Computed values

DFT-LDA run on Li6F5Br (space group P2/m), at 2 GPa finished: calculated smallest direct gap = 3.048 eV
PBE+D3(BJ) run on aluminium antimonide (space group F-43m) finished: bulk modulus = 53 GPa [expt.: bulk modulus 58.2 GPa (zincblende)]
DFT (PBE) run on TiTaRu2 (space group Fm-3m), on the lattice of TiTaMo2 finished: mean Fermi velocity = 3.045 10⁵ m/s, Drude plasma energy (mean over directions) = 4.508 eV, resistivity times mean free path, ρλ (mean over directions) = 10.16 10⁻¹⁶ Ω m²
DFT (PBEsol) run on elpasolite caesium lithium yttrium chloride, ε_[110] = +2%, uniaxial (remark: doubtful) finished: hole mass (harmonic mean over directions) = 1.515 m_e
AM05 run on ScAlN2 (space group P3m1) finished: energy of formation = -1.6 eV per atom
r2SCAN meta-GGA run on strontium dihydride (space group Pnma), using the BaH2 cell parameters finished: elastic Debye temperature = 272.4 K
DFT (PBEsol) run on TaWC2 (space group P4/mmm), (001) biaxial strain, ε = -0.75% finished: strain normal to the (001) plane = 0.226 %
DFT (PBEsol) run on PbHgSeTe (space group P4/mmm) finished: density of states within about 0.2 eV of the Fermi level = 0.284 states/eV per atom, mean Fermi velocity = 6.496 10⁵ m/s
r2SCAN meta-GGA run on BiRuO3 (space group R3m) finished: density of states within about 0.4 eV of the Fermi level = 0.592 states/eV per atom
MACE-MPA-0 (machine-learned potential) run on Ca2TiRuO6 (space group I4/m) finished: energy of formation = -2.6 eV per atom
WC run on ruthenia (space group P42/mnm) finished: density of states within about 0.2 eV of the Fermi level = 0.589 states/eV per atom
RPBE run on ScInN2 (space group C2/m) (remark: doubtful: it includes the strain energy of another functional's geometry) finished: energy of formation = -0.6 eV per atom
DFT (PBEsol) run on NaLiNb2O6 (space group R3), (11-20) biaxial strain, ε = -2% (remark: doubtful) finished: hole mass (harmonic mean over directions) = 2.630 m_e
SevenNet-l3i5 (machine-learned potential) run on Na4LiF5 (space group R-3m) finished: energy of formation = -2.8 eV per atom
r2SCAN+rVV10 run on 2H-tantalum(IV) selenide (space group P63/mmc) (remark: doubtful: it includes the strain energy of another functional's geometry) finished: energy relative to the R3m structure = 1.97 meV/atom
GLLB-SC run on thallium bismuth diselenide (space group R-3m) finished: hole mass (harmonic mean over directions) = 0.199 m_e
HSEsol run on cubic antiperovskite Sr3NBi finished: calculated smallest direct gap = 0.897 eV [expt.: optical gap 0.89 eV (at an unstated temperature, by diffuse reflectance, on a powder)]
TPSS run on TiIr3Si3Ge (space group Pm) finished: density of states within about 0.2 eV of the Fermi level = 0.477 states/eV per atom
DFT-LDA run on wurtzite InN (space group P63mc) finished: energy of formation = -0.2 eV per atom [expt.: formation enthalpy -21 kJ/mol (wurtzite, 298 K)]
MACE-MPA-0+D3(BJ) (machine-learned potential) run on InGaAl2O6 (space group R3) (remark: without LO-TO splitting) finished: top optical phonon = 693 cm⁻¹
PET-MAD-S 1.6 (machine-learned potential) run on Ga3Al2N5 (space group I-4m2), -1% uniaxial strain along [100] finished: volume = 11 Å³ per atom
PET-OMat-S (machine-learned potential) run on lonsdaleite elemental silicon finished: volume = 20 Å³ per atom [expt.: Si (Fd-3m): volume 20.02 Å³/atom (298 K, diffraction)]
rev-vdW-DF2 run on hexagonal boron nitride (remark: doubtful) finished: hole mass (harmonic mean over directions) = 0.957 m_e
MACE-MPA-0 (machine-learned potential) run on cadmium zirconate (space group R3c), ε_[1-100] = +3%, uniaxial finished: volume = 14 Å³ per atom
PBE+D3(BJ) run on Na2H3CO4F (space group P21/m), -2% biaxial strain in the (010) plane finished: mean electron mass = 0.60 electron masses
LDA+U run on CrFeO3 (space group R3c), (0001) biaxial strain, ε = +1% finished: largest spin moment on one atom = 4.109 μB
r2SCAN meta-GGA run on KBiHf2O6 (space group Pmm2) (remark: doubtful) finished: hole mass (harmonic mean over directions) = 1.740 m_e
DFT-LDA run on In2PBr (space group P-6m2) finished: volume = 32 Å³ per atom
r2SCAN meta-GGA run on stannic selenide, 2D form finished: electron affinity = 5.2 eV
DFT (PBEsol) run on Mn2Cu3 (space group C2/m) finished: net moment = 1.3 μB per atom
DFT (PBEsol) run on InCuO (space group Aem2), -1% uniaxial strain along [100] finished: volume = 17 Å³ per atom
r2SCAN+rVV10 run on ZrGeTe4 (space group Cmc21) finished: volume = 30 Å³ per atom [expt.: volume 29.04 Å³/atom (150 K, diffraction)]